trigonal silver aluminum disulfide (space group #156), uniaxial strain ∥ [1-100]: +2% by PBE (remark: doubtful) → hole effective mass mh* harmonically averaged over directions 0.712 m0
hexagonal Ti2Sn (space group #194) by revTPSS → computed bandgap energy 0.0 eV
monoclinic Ge4SSe2Te (space group #6), uniaxial strain ∥ [010]: +4.5% by rev-vdW-DF2 → distance from Ge to its farthest first-shell neighbor 2.790 Å, ⟨ε⊥⟩ -1.672 %
LiBiHfPbO6 (space group F-43m), at 9 GPa by HSE06 → computed bandgap energy 2.3 eV
orthorhombic Na2LiS3 (space group #38), at a pressure of 3 GPa by PBE+D3 → computed bandgap energy 0.4 eV
tetragonal NaLiSc2Te4 (space group #123) by rev-vdW-DF2 → average volume per atom 26 Å^3/atom
tetragonal Al2CoCu (space group #123), uniaxial strain ∥ [110]: +0.8% by PBEsol (remark: without LO-TO splitting) → highest phonon wavenumber at q = 0 (without LO–TO splitting) 366 cm^-1
In6SbAs5 (space group P3m1), -3% uniaxial strain along [0001] by r2SCAN → ⟨ε⊥⟩ 0.730 %
trigonal TaNbMoP3 (space group #156), biaxial ε∥ = -1%, (0001) plane by PET-MAD-S 1.6 (machine-learned potential) → average volume per atom 15 Å^3/atom
Sr2TiMnO6 (space group P4/mmm) by PBEsol (remark: not the ground state) → average volume per atom 11 Å^3/atom
rhombohedral HfWMoC2 (space group #160) by LDA (remark: doubtful: it includes the strain energy of another functional's geometry) → ΔHf -0.2 eV/atom
Zn3S2Se (space group P3m1), +2.4% biaxial strain in the (11-20) plane by GW (G₀W₀@PBEsol) → computed bandgap energy 1.9 eV
tetragonal SrMg2N2 (space group #99), ε = -1.5% along [100], all other strain components zero by B3LYP → computed bandgap energy 2.7 eV
hexagonal WMo2N3 (space group #187) by PET-OMat-S (machine-learned potential) → lowest ω_opt(Γ) (< 0 if imaginary) 80.27 cm^-1
rhombohedral ScAl3O6 (space group #146) by MACE-MPA-0+D3(BJ) (machine-learned potential) → lowest ω_opt(Γ) (< 0 if imaginary) 231.0 cm^-1
cubic Ba2PrSbO6 (space group #225), biaxial ε∥ = +1.6%, (110) plane by SevenNet-l3i5 (machine-learned potential) → average volume per atom 17 Å^3/atom
marshite (cuprous iodide) by PBE → Hill shear modulus 14.39 GPa, aggregate Young's modulus Y (VRH) 38.40 GPa, elastic modulus C11 49.81 GPa, elastic modulus C12 33.05 GPa, elastic modulus C44 20.66 GPa [experiment: C11 = 45.1 GPa (sphalerite), C12 = 30.7 GPa (sphalerite), C44 = 18.2 GPa (sphalerite)]
trigonal InAl2Sb3 (space group #156), at a pressure of 1.5 GPa by TPSS → computed bandgap energy 1.0 eV
trigonal Be3CS (space group #156), biaxial ε∥ = -3.6%, (0001) plane by PBE+D3(BJ) (remark: without LO-TO splitting) → highest phonon wavenumber at q = 0 (without LO–TO splitting) 780 cm^-1
TaO2 (space group Pa-3), on the lattice of RuO2 by HSE06 → computed bandgap energy 0.0 eV [experiment: TaO2 (P42/mnm): band gap = 0.3 eV (film, spectroscopic ellipsometry)]
trigonal HfSi3O8 (space group #143) by SevenNet-0 (machine-learned potential) → average volume per atom 19 Å^3/atom
orthorhombic Ag2CuSn (space group #25) by PBE+SOC → electronic density of states near the Fermi level (within about 0.2 eV) 0.271 states/eV per atom
CsRbH2 (space group R-3m) by PET-MAD-S 1.6 (machine-learned potential) → Hill shear modulus 9.94 GPa, aggregate Young's modulus Y (VRH) 22.92 GPa, elastic modulus C11 22.47 GPa, elastic modulus C12 3.85 GPa, elastic modulus C13 6.06 GPa, elastic modulus C33 22.31 GPa
CuAu-ordered InGaSb2 by PBEsol (remark: doubtful) → elastic modulus C44 30.99 GPa, νH 0.292, Vickers hardness (empirical model) 3.406 GPa, polycrystalline longitudinal sound velocity 3.689 km/s, S-wave velocity of the polycrystalline material 2.000 km/s, Debye temperature from elastic constants 210.3 K
mercury dichloride, freestanding sheet by r2SCAN → computed bandgap energy 2.9 eV
InGa2AlP4 (space group Pm), +2% uniaxial strain along [001], other dimensions held by GFN1-xTB (tight binding) → strain energy per atom 3.358 meV/atom, applied uniaxial stress (σ > 0 for tension) 2.335 GPa
gallium monosulfide, freestanding sheet, in-plane εxx = εyy = -3% by PBEsol → valence band maximum below the vacuum level 6.4 eV
WTi2VSe8 (space group Cmm2) by PBEsol → electronic density of states near the Fermi level (within about 0.4 eV) 0.638 states/eV per atom, spin polarisation near the Fermi level 10.13 %, max. atomic spin moment ms 0.669 Bohr magnetons
rhombohedral PdCoSe2 (space group #166), biaxial ε∥ = -1.2%, (0001) plane by PBE → strain along the (0001) plane normal 0.649 %
tetragonal Lu2CoAl8 (space group #123) by PBEsol → cell parameter a 4.138 Å, cell length c 10.94 Å, mass density 5.539 g cm⁻³, mean nearest-neighbor separation 2.703 Å, shortest Co–neighbor distance in the first coordination shell 2.437 Å, distance from Co to its farthest first-shell neighbor 2.437 Å
Al7P6As (space group Cm) by PET-MAD-S 1.6 (machine-learned potential) (remark: without LO-TO splitting) → highest phonon wavenumber at q = 0 (without LO–TO splitting) 443 cm^-1
LiHP2O6 (space group R32) by PBEsol → electron band mass 0.40 m0